HSE06 hybrid DFT run on Sb2TeSe2 (R-3m) finished: theoretical minimum vertical gap between the valence and conduction bands = 0.76 eV
HSE06 hybrid DFT run on KB5C (P4mm) finished: theoretical minimum vertical gap between the valence and conduction bands = 1.69 eV
r2SCAN+U run on MoLi4O5 (I4) finished: theoretical minimum vertical gap between the valence and conduction bands = 3.37 eV
r2SCAN+rVV10 run on In3SbTe2 (P3m1) finished: theoretical minimum vertical gap between the valence and conduction bands = 0.23 eV
HSE06 hybrid DFT run on Na2Sr4(O2)5 (P-1) finished: theoretical minimum vertical gap between the valence and conduction bands = 4.91 eV, theoretical band-gap energy (incl. SOC) = 4.66 eV
HSE06+D3 run on Ge3Se5F2 (P21) finished: theoretical minimum vertical gap between the valence and conduction bands = 2.47 eV, theoretical band-gap energy (incl. SOC) = 2.29 eV, density ρ = 4.59 g cm⁻³, formation energy ΔEcp relative to the most competing phases = 24 meV/atom
HSE06 hybrid DFT run on IrBa3O6 (C2/m) finished: theoretical minimum vertical gap between the valence and conduction bands = 2.05 eV
HSE06 hybrid DFT run on Hg10GdLiSe4S8 (P1) finished: theoretical minimum vertical gap between the valence and conduction bands = 1.05 eV
r2SCAN+rVV10 run on Mg4CaSe5 (I4/m) finished: theoretical minimum vertical gap between the valence and conduction bands = 3.24 eV
HSE06 hybrid DFT run on AuTaN2 (P42/mcm) finished: theoretical minimum vertical gap between the valence and conduction bands = 0.78 eV, theoretical band-gap energy (incl. SOC) = 0.64 eV
HSE06 hybrid DFT run on Ti4K2O9 (C2/m) finished: theoretical minimum vertical gap between the valence and conduction bands = 4.89 eV; vs experiment: band gap = 3.54 eV (optical absorption edge)
r2SCAN0 run on Cs3AsO3 (R-3c) finished: theoretical minimum vertical gap between the valence and conduction bands = 4.23 eV, theoretical band-gap energy (incl. SOC) = 4.15 eV, density ρ = 4.57 g cm⁻³, formation energy ΔEcp relative to the most competing phases = 66 meV/atom
HSE06 hybrid DFT run on Al2Ga2Ge4TeSe3 (R3m) finished: theoretical minimum vertical gap between the valence and conduction bands = 1.18 eV, theoretical band-gap energy (incl. SOC) = 1.09 eV
HSE06 hybrid DFT run on CaAlSnN3 (Pmc21) finished: theoretical minimum vertical gap between the valence and conduction bands = 2.60 eV, density ρ = 4.49 g cm⁻³
HSE06 hybrid DFT run on GaS (R-3m) finished: theoretical minimum vertical gap between the valence and conduction bands = 2.68 eV, theoretical band-gap energy (incl. SOC) = 2.67 eV; vs experiment: GaS (3-layer polytype, R-3m): band gap = 2.55 eV (film, room-temperature photoluminescence)
r2SCAN meta-GGA run on TiGe2N4 (P21/m) finished: theoretical minimum vertical gap between the valence and conduction bands = 2.45 eV
HSE06 hybrid DFT run on Ba9Na14K4O18 (P-3m1) finished: theoretical minimum vertical gap between the valence and conduction bands = 4.08 eV
HSE06 hybrid DFT run on MgSb2O4 (P42/mbc) finished: theoretical minimum vertical gap between the valence and conduction bands = 3.42 eV
HSE06 hybrid DFT run on SnBeAsP (Cc) finished: theoretical minimum vertical gap between the valence and conduction bands = 1.54 eV, theoretical band-gap energy (incl. SOC) = 1.33 eV, density ρ = 4.65 g cm⁻³, formation energy ΔEcp relative to the most competing phases = 10 meV/atom
HSE06 hybrid DFT run on Mg3Na6Ge4Se12 (P2) finished: theoretical minimum vertical gap between the valence and conduction bands = 3.02 eV, theoretical band-gap energy (incl. SOC) = 2.90 eV
HSE06 hybrid DFT run on NaSnP (P63mc) finished: theoretical minimum vertical gap between the valence and conduction bands = 1.80 eV
HSE06 hybrid DFT run on Sr5V3O13 (P63/m) finished: theoretical minimum vertical gap between the valence and conduction bands = 3.51 eV, density ρ = 4.05 g cm⁻³, formation energy ΔEcp relative to the most competing phases = 2 meV/atom
HSE06 hybrid DFT run on ZnSCl2 (C2) finished: theoretical minimum vertical gap between the valence and conduction bands = 4.17 eV
HSE06 hybrid DFT run on Ca12Si3O16(OH)4 (P-4) finished: theoretical minimum vertical gap between the valence and conduction bands = 5.75 eV